DFT results

Within r²SCAN+D4, I replacing Cl in tetragonal Cs2AgAuCl2Br4 [I4/mmm] (1 of 8 replaced) is found to have a ΔE_sub of 0.63 eV.
A (11-20) film of Mg4Pt2GaGe (about 11 Å thick (on the ordered crystal's own axes), with Hg for the outermost Mg) was studied in hybrid DFT (HSE06) (remark: doubtful), where its electronic density of states near the Fermi level (within about 0.2 eV) equals 0.266 states/eV per atom.
Within MGGAC, a sheet of SnZrBr6 [C2/m] (1 layer) is found to have an electron affinity χ of 4.48 eV.
Within r²SCAN+rVV10, Sb substituting for Te (next to 4 Hg) in CdHg4Te5 [I-4] (1 in 15) (remark: doubtful) is found to have a net μ_spin per cell of 0.250 μB and a maximum site-projected spin moment of 0.031 μB.
hexagonal Mg4Rh2SnGe (11-20) [P-6m2] (film thickness 6.6 Å) was studied in hybrid DFT (HSE06), where its electronic density of states near the Fermi level (within about 0.2 eV) equals 0.410 states/eV per atom.
Within hybrid DFT (HSE06), triclinic Cu2CdGeSe2Te2 [P1] is found to have a calculated band gap of 0.85 eV.
Within DFT (r2SCAN), orthorhombic W3CrB4 (100) [Imm2] (film thickness 7.7 Å) is found to have an electronic density of states near the Fermi level (within about 0.2 eV) of 0.601 states/eV per atom.
Within DFT (r2SCAN), cubic In3GaP4 [Pm-3m] is found to have a heat of formation of -0.05 eV/atom.
monoclinic Ca2Hf3O8 (110) [C2/m] (film thickness 5.5 Å) was studied in DFT (LDA), where its electron affinity χ equals 2.53 eV.
La replacing U (18-fold site) in hexagonal UCo4B [P6/mmm] (1 of 6 replaced) was studied in DFT-PBEsol (remark: doubtful), where its lattice constant a equals 4.835 Å, its unit cell dimension c equals 6.836 Å, its average nearest-neighbor distance at the 18-coordinate dopant site equals 2.868 Å and its ΔV/V (per-atom volumes) equals 1.296 %.
Within DFT-PBEsol, L12 Pt3In (111) [Pm-3m] (film thickness 11.5 Å) is found to have a surface energy per unit area of 1.55 J/m².
monoclinic iron(II) tantalate (010) [C2/m] (film thickness 3.8 Å) was studied in r²SCAN+rVV10, where its calculated band gap equals 0.48 eV.
Within DFT-PBEsol, Cu replacing Ni in gamma′-trinickel aluminide (1 of 24 replaced) is found to have an electronic density of states near the Fermi level (within about 0.4 eV) of 0.959 states/eV per atom, a spin polarization P close to the Fermi level of -20.26 %, a net μ_spin per cell of 4.352 μB and a maximum site-projected spin moment of 0.241 μB.
Within HSEsol, cubic SrNiSi [P2_13] is found to have a calculated band gap of 0.00 eV.
The (100) surface of CeCu2Si2 [I4/mmm] (6.0 Å film) was studied in MS-PBEl, where its electronic density of states near the Fermi level (within about 0.2 eV) equals 1.368 states/eV per atom.
Within DFT-PBEsol, the (10-10) surface of UAu2 [P6/mmm] (12.4 Å film) (remark: not the ground state) is found to have a calculated band gap of 0.00 eV.
Within DFT-PBEsol, Mn substituting for Co (6-fold site) in Co2Al5 [P63/mmc] (1 in 8) is found to have an electronic density of states near the Fermi level (within about 0.4 eV) of 0.402 states/eV per atom, a spin polarization P close to the Fermi level of -7.19 %, a net μ_spin per cell of 1.124 μB and a maximum site-projected spin moment of 0.768 μB.
Within rVV10, HRhS2 [Pmn21] is found to have a hole effective mass (harmonic mean over directions) of 0.925 m₀, a shear modulus (VRH average) of 28.81 GPa, an aggregate Young's modulus Y (VRH) of 71.34 GPa and a polycrystalline Poisson's ratio ν (Hill average) of 0.238.
monoclinic strontium molybdate [P2_1/c] was studied in PET-OMAD-S (machine-learned potential), where its volume equals 15.3 Å3/atom. As measured, SrMoO4 (I41/a) has a volume of 14.71 Å³/atom (diffraction).
The (110) surface of MgRhPdZn [F-43m] (6.4 Å film) was studied in HISS+SOC (remark: doubtful), where its workfunction equals 4.37 eV.
Sc replacing Sr in cubic SrCa3O4 [Pm-3m] (1 of 4 replaced) was studied in MS-PBEl (remark: doubtful: the moment doesn't fit the electron count, so bands are partly filled on this k-mesh), where its net μ_spin per cell equals 0.777 μB and its maximum site-projected spin moment equals 0.126 μB.
Within r²SCAN+D3(BJ), a two-dimensional structure of monoclinic MgCd2Cl6 [C2/m] (number of layers: 2) is found to have a conduction-band effective mass of 0.46 m₀.
Within MACE-MPA-0 (machine-learned potential), MgYSn2 [I4/mmm] is found to have a softest optical mode frequency at q = 0 (negative if unstable) of 76.12 cm-1.
Ti replacing vanadium in L12 VRh3 (1 of 8 replaced) was studied in N12, where its electronic density of states near the Fermi level (within about 0.4 eV) equals 0.807 states/eV per atom.
Within hybrid DFT (HSE06), S replacing F (site 1 of 3) in monoclinic NiBF5 [C2/c] (1 of 20 replaced) (remark: not the ground state) is found to have a calculated largest E_g near the Fermi energy of 2.760 eV, a calculated HOMO-LUMO gap of 2.760 eV, a net μ_spin per cell of 9 μB and a maximum site-projected spin moment of 1.803 μB.
Within revTPSS, Zr2Pt2GaSb [I-42d] is found to have a calculated band gap of 0.98 eV.
Ta replacing Hf in L21 HfNi2Sn (1 of 8 replaced) was studied in optB88-vdW, where its electronic density of states near the Fermi level (within about 0.4 eV) equals 0.492 states/eV per atom.
Within BEEF-vdW, tetragonal Au5Ag4Al [P4/mmm] is found to have an electronic density of states near the Fermi level (within about 0.4 eV) of 0.270 states/eV per atom.
monoclinic Sr4SbBr5 (100) [C2/m] (film thickness 9.2 Å) was studied in hybrid DFT (HSE06), where its mean NN distance equals 3.129 Å, its z_max − z_min of the slab's atomic positions equals 6.440 Å and its min. internuclear distance equals 3.078 Å.
monoclinic ScAu8Ag2 [C2/m] was studied in r²SCAN+D3(BJ), where its heat of formation equals -0.30 eV/atom.
Within BEEF-vdW, a neutral Y vacancy defect (site 2 of 2) in tetragonal Y3VPd12 [P4/mmm] (32-atom supercell) is found to have an electronic density of states near the Fermi level (within about 0.4 eV) of 0.732 states/eV per atom.
Cu replacing Si in chalcopyrite magnesium silicon arsenide (1 of 10 replaced) was studied in N12, where its ΔE_sub equals 2.44 eV.